Computed values

With SCAN, we obtain for sylvanite AuAgTe<sub>4</sub> a second-order elastic constant C<sub>33</sub> of 79.5 GPa, a second-order elastic constant C<sub>44</sub> of 16.2 GPa and a second-order elastic constant C<sub>66</sub> of 25.8 GPa.

Calculations on alpha-lithium iridate with RPBE yield an incompressibility of 110 GPa. In the lab, it shows a bulk modulus of 106 GPa (single crystal, synchrotron single-crystal XRD to 3.8 GPa).

Calculations on UB2 (P6/mmm) with LAK yield a magnetic moment per atom of 0.50 μB per atom.

Calculations on Sn<sub>3</sub>Ce (Pm-3m) with PBE+D3 yield a G<sub>iso</sub> of 37.8 GPa, a polycrystalline Young's modulus E of 95.4 GPa, an isotropic Poisson ratio ν of 0.262, a second-order elastic constant C<sub>11</sub> of 103 GPa, a second-order elastic constant C<sub>12</sub> of 48.4 GPa and a second-order elastic constant C<sub>13</sub> of 48.4 GPa. As measured, Sn3Ce (Pm-3m) has a Young's modulus of 69 GPa (nanoindentation) and a C11 of 81 GPa.

Calculations on antifluorite magnesium germanide with AM05 yield a formation enthalpy of -0.23 eV per atom. In experiments on it, the formation enthalpy is -114 kJ/mol.

With PBE+D3, we obtain for inverse Heusler CoFe<sub>2</sub>Si a formation enthalpy of -0.43 eV per atom.

With vdW-DF-cx, we obtain for A15 V3Ir (Pm-3n) a compressional wave velocity v<sub>p</sub> of 6.31 km s⁻¹, a transverse sound velocity of 3.46 km s⁻¹ and a T<sub>D</sub> of 483 K. Measurements on it find a Debye temperature of 460 K (A15).

Calculations on α-rhodium(III) oxide with revTPSS yield a formation enthalpy of -0.67 eV per atom. Measurements on Rh2O3 (phase not stated) find a formation enthalpy of -382.39 kJ/mol, or -0.79263 eV/atom (298 K).

Calculations on hafnium tin carbide MAX phase with HSE06+D3 yield a mean atomic volume of 16.6 Å^3/atom.

Calculations on AgY (Pm-3m) with PBE0 yield an a-axis length of 3.644 angstrom. In the lab, AgY (Pm-3m) shows a = 3.61 Å (diffraction).

Calculations on ammonium chloride (NH<sub>4</sub>Cl) (P-43m) with DFT-r2SCAN yield a mean atomic volume of 9.4 Å^3/atom.

With r2SCAN+D4, we obtain for lead(II) oxide (PbO) (P4/nmm) a static k value of 15.5. Experimentally, it has a static permittivity of 25.9 (tetragonal, 298 K).

Calculations on Ru<sub>2</sub>USi<sub>2</sub> (I4/mmm) with rev-vdW-DF2 yield a U spin magnetic moment m<sub>s</sub> of 1.77 μ_B. In experiments on Ru2USi2 (I4/mmm), the ordered moment is 0.03 μB (CeCu2Si2 type, for U).

Calculations on B2 AgMg (Pm-3m) with r2SCAN, at 300 K with vibrations yield a mean atomic volume of 18.4 Å^3/atom. Measurements on AgMg (Pm-3m) find a volume of 18.16 Å³/atom (diffraction).

Calculations on alpha-strontium metatantalate with B3LYP yield a computed minimum direct band gap of 5.08 eV. As measured, it has a band gap of 4.4 eV (orthorhombic).

Calculations on layered lithium cobalt oxide (R-3m) with B3LYP yield a computed band gap of 4.33 eV.

With an optimally tuned hybrid with spin-orbit coupling, we obtain for Hg<sub>3</sub>Tl<sub>2</sub>Te<sub>4</sub> (C2/c) (based on the r²SCAN-rVV10 crystal structure) a computed minimum direct band gap of 1.13 eV. In the lab, it shows an optical gap of 0.9 eV (at an unstated temperature).

With PBE+D3, we obtain for diopside (CaMgSi2O6) (C2/c) a G<sub>iso</sub> of 69.1 GPa, a polycrystalline Young's modulus E of 171 GPa, an isotropic Poisson ratio ν of 0.241, a second-order elastic constant C<sub>11</sub> of 207 GPa, a second-order elastic constant C<sub>12</sub> of 72.9 GPa and a second-order elastic constant C<sub>13</sub> of 57.7 GPa. When it is measured, the shear modulus is 67 GPa (clinopyroxene, 298 K), the Young's modulus is 160.3 GPa (diopside, isotropic mean value for mineral) and the Poisson's ratio is 0.25 (diopside, isotropic Voigt-Reuss-Hill average from single-crystal elastic constants).

With BEEF-vdW, we obtain for gamma-titanium aluminide (P4/mmm) a G<sub>iso</sub> of 71.6 GPa, a polycrystalline Young's modulus E of 178 GPa, an isotropic Poisson ratio ν of 0.245, a second-order elastic constant C<sub>11</sub> of 208 GPa, a second-order elastic constant C<sub>12</sub> of 57.3 GPa and a second-order elastic constant C<sub>13</sub> of 86.6 GPa. Experimentally, TiAl (γ, P4/mmm) has a shear modulus of 75.7 GPa (298 K), a Young's modulus of 175 GPa and a Poisson's ratio of 0.238.

Calculations on wurtzite beryllium oxide (P6<sub>3</sub>mc) with B3LYP yield a high-frequency dielectric constant of 2.89. When it is measured, the electronic permittivity is 2.95 (square of refractive index).

Calculations on VLaI<sub>5</sub>O<sub>16</sub> (P2<sub>1</sub>/c) with revPBE+D3 yield a V spin magnetic moment m<sub>s</sub> of 0.66 μ_B.

Calculations on Os<sub>2</sub>KO<sub>6</sub> (Fd-3m) with vdW-DF3-opt2 yield a compressional wave velocity v<sub>p</sub> of 6.06 km s⁻¹, a transverse sound velocity of 3.51 km s⁻¹ and a T<sub>D</sub> of 475 K. When it is measured, the Debye temperature is 280 K (β-pyrochlore).

Calculations on CsCl-type rhodium aluminide with AM05 yield a mean atomic volume of 13.1 Å^3/atom.

With DFT-r2SCAN, we obtain for orthorhombic lanthanum rhodate a cohesive energy per atom of 5.97 eV per atom.

With HSE06+D3, we obtain for FeBr2 (P-3m1) (remark: D3 may have made this false) a formation enthalpy of -1.05 eV per atom. Experimentally, it has a formation enthalpy of -249.8 kJ/mol (298 K).

Calculations on In<sub>2</sub>HgTe<sub>4</sub> (I-42m) with DFT (LDA) yield an a-axis length of 6.107 angstrom and a c of 12.384 angstrom. Experiment gives In2HgTe4 (I-42m) a = 6.186, c = 12.37 Å (defect stannite).

Calculations on red bronze Mo<sub>3</sub>KO<sub>9</sub> (C2/m) with revPBE+D3 yield an a-axis length of 14.752 angstrom, a cell parameter along the b axis of 7.679 angstrom, a c of 6.423 angstrom and a unit cell parameter beta of 92.92 °.

With optB88-vdW, we obtain for LaOBr (P4/nmm) an a-axis length of 4.154 angstrom and a c of 7.471 angstrom. When it is measured, a = 4.14, c = 7.36 Å (PbFCl type).

With r2SCAN+U, we obtain for manganese(II,III) oxide (Mn<sub>3</sub>O<sub>4</sub>) (I4<sub>1</sub>/amd) a mean atomic volume of 11.3 Å^3/atom. Experimentally, Mn3O4 (I41/amd) has a volume of 11.22 Å³/atom (diffraction).

With HSE06+D3, we obtain for Na2IrO3 (C2/m) (remark: the highest polar mode's) a TO phonon wavenumber at the Brillouin zone centre of 604 cm⁻¹.

With PET-OMat, harmonic, on a structure that the potential relaxed and DFT didn't, we obtain for carbon (C) (Fd-3m) (remark: the same as without the splitting, since it has no polar mode) a highest phonon frequency as q → 0 including the nonanalytic term of 1245 cm⁻¹. In experiments on it, the zone-centre LO phonon is 1332 cm⁻¹ (diamond).

Calculations on colquiriite LiCAF with PBE0 yield a formation enthalpy of -3.75 eV per atom.